Simulation summary

monoclinic Ga$_2$In$_3$P$_4$Sb (Cm)
functional: HISS
theoretical energy band gap: 1.4 eV

hexagonal PtZrGe (P6$_3$mc), (11$\bar{2}$0) slab, film thickness 8.6 Å
functional: HSE06 hybrid DFT
theoretical energy band gap: 0.0 eV

Sr3Ca4, (101) film, about 9 Å thick ({710} on the underlying cubic axes)
functional: HSE06 hybrid DFT
theoretical energy band gap: 0.0 eV

tetragonal Al$_5$AuRu$_4$ (P4/mmm), (110) slab, film thickness 4.3 Å
functional: DFT-LDA
theoretical energy band gap: 0.0 eV

tetragonal Ga$_4$ZnMg$_5$ (P4/mmm)
functional: HSE06 hybrid DFT
theoretical energy band gap: 0.0 eV

tetragonal NiPtCo$_2$ (I4/mmm), (100) slab, film thickness 7.2 Å
functional: r²SCAN+rVV10
theoretical energy band gap: 0.0 eV

hexagonal hafnium nitride (P6$_3$/mmc)
functional: HSE06 hybrid DFT
theoretical energy band gap: 0.0 eV
measured: HfN (Fm-3m): band gap 0 eV (a metal, no gap)

hexagonal Ti$_2$Si (P$\bar{6}$2m), (10$\bar{1}$0) slab, film thickness 17.7 Å
functional: HSE06 hybrid DFT
theoretical energy band gap: 0.0 eV

orthorhombic RhMg$_2$Sr (Cmcm), (001) slab, film thickness 12.0 Å
functional: SOGGA
theoretical energy band gap: 0.0 eV

LuSeO3F (P21/m), (010) surface, 13.8 Å film
functional: DFT (PBEsol)
theoretical energy band gap: 3.7 eV

alpha-PbO2-type tin dioxide
functional: vdW-DF-cx
theoretical energy band gap: 1.5 eV
measured: SnO2 (Pbcn): band gap 3.74 eV (film, optical transmission)

monoclinic Al$_6$Cu$_2$AgNi (Cm), (010) slab, film thickness 8.2 Å
functional: HSE06 hybrid DFT
theoretical energy band gap: 0.0 eV

CsCl-type AgLa (Pm$\bar{3}$m), (110) slab, film thickness 13.3 Å
functional: HSE06 hybrid DFT
theoretical energy band gap: 0.0 eV
measured: bulk AgLa (Pm-3m): band gap 0 eV (a metal, no gap)

cubic SnRa$_2$ (Fm$\bar{3}$m), (111) slab, film thickness 14.7 Å
functional: HSE06 hybrid DFT
theoretical energy band gap: 0.2 eV

tetragonal In$_2$AgAu$_6$ (P4$_2$/mnm)
functional: HSE06 hybrid DFT
theoretical energy band gap: 0.0 eV

orthorhombic Al$_2$GeO$_5$ (Cmcm)
functional: HSE06 hybrid DFT
theoretical energy band gap: 6.1 eV

orthorhombic InAg$_4$Au (Cmmm), (100) slab, film thickness 8.2 Å
functional: HSE12
theoretical energy band gap: 0.0 eV

MnBaN$_3$, (100)-oriented slab, film thickness ~8 Å, plane indexed on the ordered lattice, Tc replacing the outermost Mn atoms
functional: HISS
theoretical energy band gap: 0.0 eV

trigonal SnInSb (P3m1), (11$\bar{2}$0) slab, film thickness 4.3 Å
functional: HISS+SOC
remark: doubtful
theoretical energy band gap: 0.3 eV

Al$_2$Ga$_2$Mn$_3$, (100)-oriented slab, film thickness ~8 Å, plane indexed on the ordered lattice, Tl replacing the outermost Al atoms
functional: HISS
theoretical energy band gap: 0.0 eV

orthorhombic CrTa$_5$ (Cmmm), (010) slab, film thickness 13.6 Å
functional: HSE06 hybrid DFT
theoretical energy band gap: 0.0 eV

tetragonal In$_2$Ti$_5$Sb (I4/mmm), (100) slab, film thickness 10.4 Å
functional: WC
theoretical energy band gap: 0.0 eV

orthorhombic RhSrBaH$_5$ (Imm2)
functional: PBEsol+DMFT
theoretical energy band gap: 0.5 eV

WMoSSe3 (P21/m)
functional: DFT-LDA
theoretical energy band gap: 0.8 eV